Computed values

GGA-PBEsol run on TiTa2Ru3 (P4/mmm, tetragonal) finished: ΔEf = -0.44 eV atom⁻¹
GGA-PBEsol run on TaWO4 (Cmmm), (100) surface, 7.0 Å film finished: electronic density of states near the Fermi level (within about 0.2 eV) = 0.640 states/eV per atom
GGA-PBE run on BaPSe3 (010) (P21/c, monoclinic), 8.1 Å thin film finished: calculated energy band gap = 0.15 eV
GGA-PBEsol run on Pt2GeSi (100) (Pmn21, orthorhombic), 7.3 Å thin film finished: electron work function = 4.88 eV
GGA-PBE run on HfO2 (P42/nmc, tetragonal) finished: cell volume per atom = 11.0 Å³/atom; vs expt.: HfO2 (P21/c): volume = 11.53 Å³/atom (diffraction)
GGA-PBEsol run on L12 Fe3Ge (111), 10.5 Å thin film finished: electronic density of states near the Fermi level (within about 0.2 eV) = 0.643 states/eV per atom, degree of spin polarisation around EF = -50.04 %, highest spin moment of any atom = 2.316 μB
GGA-PBE run on Hf2Pt2SeS3Te4, sheet finished: calculated energy band gap = 0.00 eV
r2SCAN meta-GGA run on SiGe3N4O2 (P1, triclinic) finished: density = 4.168 g cm⁻³, mean NN distance = 1.730 Å, a-axis length = 5.055 Å, b-axis length = 5.423 Å, c = 5.430 Å, average distance between Ge and its 4 nearest neighbours = 1.812 Å
GGA-PBE run on rock salt ZrC (001) (Fm-3m, cubic), 14.1 Å thin film finished: mean NN distance = 2.307 Å, film thickness t from the outermost nuclear positions = 11.76 Å, shortest interatomic distance d_min = 2.244 Å
HSE06 hybrid DFT run on YScInN3, (110) surface slab, thickness ≈ 10 Å, La substituted for the outermost Y finished: calculated energy band gap = 1.28 eV
PBE+D3(BJ) run on Cd2AsBr (R3m, rhombohedral), free-standing 2D crystal, 2-layer-thick film (remark: doubtful) finished: electron work function = 4.53 eV
GGA-PBEsol run on AgCl (10-10) (P63mc, hexagonal), 10.9 Å thin film finished: IP = 6.41 eV; vs expt.: AgCl (Fm-3m): ionisation energy = 6 eV (photoemission threshold)
PBE+D3(BJ) run on Bi2Te2Se (R3m, rhombohedral) finished: a-axis length = 4.311 Å, c = 29.50 Å, density = 7.892 g cm⁻³, mean NN distance = 3.023 Å, mean layer spacing = 9.835 Å; vs expt.: Bi2Te2Se (kawazulite, R-3m): density = 7.5 g/cm³
DFT-LDA run on chalcopyrite ZnSnP2 (110) (I-42d, tetragonal), 3.9 Å thin film finished: IP = 5.52 eV; vs expt.: ZnSnP2 (I-42d): ionisation energy = 5.2 eV
DFT-LDA run on Pt2Ni, (0001) surface slab, ≈13-Å-thick layer, film plane {111} in the underlying cubic frame, outermost Pt exchanged for Pd finished: electronic density of states near the Fermi level (within about 0.2 eV) = 1.723 states/eV per atom, degree of spin polarisation around EF = -59.15 %, highest spin moment of any atom = 0.888 μB
LDA+SOC run on GaSe (P-6m2), sheet, 2 layers finished: IP = 5.64 eV; vs expt.: GaSe (P-6m2): ionisation energy = 5.4 eV (ultraviolet photoemission in ultrahigh vacuum)